Simulation summary

chalcopyrite AlCuS2 (I-42d) | r2SCAN | cell volume per atom 18 Å³/atom; vs observed: volume = 18.57 Å³/atom (diffraction)